- N8 Ta5 W3 [C2/m]: hybrid DFT (HSE06) bulk modulus 385 GPa
- As2 Ba1 Mg2 P2 Sr3 [Cm]: hybrid DFT (HSE06) (remark: doubtful: it includes the strain energy of another functional's geometry) energy of mixing from BaSr3Mg2As4 and BaSr3Mg2P4 in the Cm structure -4.606 meV/atom
- BaPd2P2 [I4/mmm]: DFT (r2SCAN) density of states within about 0.2 eV of the Fermi level 0.635 states/eV per atom, Drude plasma energy (mean over directions) 4.737 eV, Drude plasma energy (in the basal plane) 5.503 eV, Drude plasma energy (along c) 2.597 eV, resistivity times mean free path, ρλ (mean over directions) 12.34 10⁻¹⁶ Ω m², resistivity times mean free path, ρλ (in the basal plane) 9.317 10⁻¹⁶ Ω m²
- Al1 As2 B3 P2 [Fmm2]: PET-OMat-S (machine-learned potential) longitudinal speed of sound in a polycrystal 7.922 km/s, transverse speed of sound in a polycrystal 4.839 km/s, elastic Debye temperature 645.3 K
- rhombohedral BiAlO3 [R3c], sheared by +6.75% between the [1-100] and [11-20] axes: r²SCAN+D3(BJ) energy relative to the unstrained cell 16.05 meV/atom, shear stress 6.933 GPa
- Bi2 Cd1 K2 Rb2 [R-3m]: TASK hole mass (harmonic mean over directions) 1.767 m_e
- Mg1 Se6 Ta2 [Imm2]: MACE-MPA-0 (machine-learned potential) lowest optical phonon at the zone centre (negative if imaginary) 28.75 cm⁻¹
- Cu2 Hg1 S2 Se2 Si1 [Fmm2]: PBEsol+D3 volume 20.3 Å³/atom
- Cs1 Sc1 Se2 [R-3m]: DFT (r2SCAN) hole mass (harmonic mean over directions) 0.429 m_e
- Ba2 Cl1 P1 [R-3m]: PET-OMAD-S (machine-learned potential) volume 34.2 Å³/atom; vs measured: volume = 35.15 Å³/atom (diffraction)
- In2Ga2AsP2Sb [P2], -2% biaxial strain in the (100) plane: MACE-MPA-0 (machine-learned potential) volume 26.1 Å³/atom
- K1 Na1 Nb2 O6 [R3m]: r²SCAN+D3(BJ)-ATM volume 12.6 Å³/atom
- Co1 Fe4 Ga1 [P4/mmm]: DFT (PBEsol) net moment 1.71 μB/atom
- Ru2 Sc3 Tl1 [P4/mmm], constrained to the Sc3Ru2Al lattice: hybrid DFT (HSE06) theoretical band gap 0.00 eV
- Al5 Ga1 Sn1 [P4/mmm]: hybrid DFT (HSE06) bulk modulus 66 GPa
- Bi1 Cd2 O6 Sb1 [R-3]: DFT (r2SCAN) lowest optical phonon at the zone centre (negative if imaginary) 54.23 cm⁻¹, mean electronic relative permittivity 4.949, long-wavelength refractive index (mean over directions) 2.225, birefringence (extraordinary less ordinary index) 0.033